DFT results

When Cs2CuNbSe4 (Fddd) is measured, a = 5.804, b = 14.486, c = 25.418 Å (293 K, X-ray diffraction, on the paper's own axes). According to DFT (PBEsol), Cs2CuNbSe4 in No. 70 has an a-axis length of 5.719 Å, a unit-cell parameter b of 14.44 Å, a lattice constant c of 25.14 Å, a density of 4.723 g/cm³, a ⟨d_NN⟩ of 2.719 Å and a shortest interatomic contact of 2.409 Å.

According to DFT (PBEsol), a neutral Mg interstitial in MgTiO3 in No. 2 (30 atoms per supercell, pure elements as reference) (remark: doubtful: it relaxed to a cell whose proportions differ from the given one's by over 8%) has an E_form of 1.36 eV.

At the r2SCAN+rVV10 level, Ga3PAs2 in No. 44 (remark: doubtful: it includes the strain energy of another functional's geometry) shows a formation energy from the elements of -0.45 eV atom⁻¹.

At the rVV10 level, Zr2CN in No. 166 shows a theoretical band-gap energy of 0.00 eV.

At the DFT-LDA level, the TiNbCu2(001) surface in No. 10 (slab thickness = 8.8 Å) shows an electronic DOS in a window of about ±0.2 eV centered on the Fermi energy of 1.165 states/eV per atom.

According to DFT-LDA, a (110) film of ZrS (about 8 Å thick) has a theoretical band-gap energy of 0.00 eV.

As measured, GaAlO3 (alloy, R-3c) has a band gap of 6.45 eV (film, XPS energy-loss onset). According to DFT (PBE), beta-GaAlO3 has a theoretical minimum direct energy gap of 3.357 eV.

Measurements on GeSe (Pnma) find an electron affinity of 4.27 eV (ionisation energy less the band gap). According to rev-vdW-DF2, a sheet of alpha-GeSe (1 layer thick) has an electron affinity χ of 3.54 eV.

At the PET-OMat-S (machine-learned potential) level, ordered TlSe0.75S0.25 in No. 42 shows a formation energy from the elements of -0.27 eV atom⁻¹.

According to DFT (PBEsol), the Zn2BVAs4(100) surface in No. 82 (slab thickness = 5.3 Å) has a surface formation energy of 0.61 J m-2.

In the lab, In2O3 (Ia-3) shows an electron affinity of 4.45 eV. According to DFT (PBEsol), the (0001) surface of corundum-type In2O3 in R-3c (7.3 Å film) has an electron affinity χ of 5.17 eV.

According to HSEsol, NiP2O6 in No. 15 has a theoretical widest band gap in the vicinity of the Fermi level of 5.594 eV, a theoretical occupied-unoccupied gap of 5.594 eV and a highest spin moment of any atom of 1.780 Bohr magnetons.

At the DFT-LDA level, the Na3VO4(100) surface in No. 121 (slab thickness = 10.0 Å) shows a theoretical minimum direct energy gap of 2.494 eV.

At the rVV10 level, a sheet of NiBr2 in No. 166 (3 monolayers) shows an electron affinity χ of 5.45 eV.

According to r2SCAN meta-GGA, LiCu in P4/mmm has a mean atomic volume of 12.6 Å^3/atom.

In the lab, Fe2O3 (haematite, R-3c) shows a mean surface energy of 1.357 J/m² (surface free energy in vacuo). According to rigid-ion Morse (force field), the Fe2O3(0001) surface in No. 167 (slab thickness = 8.8 Å) has a surface formation energy of 3.66 J m-2.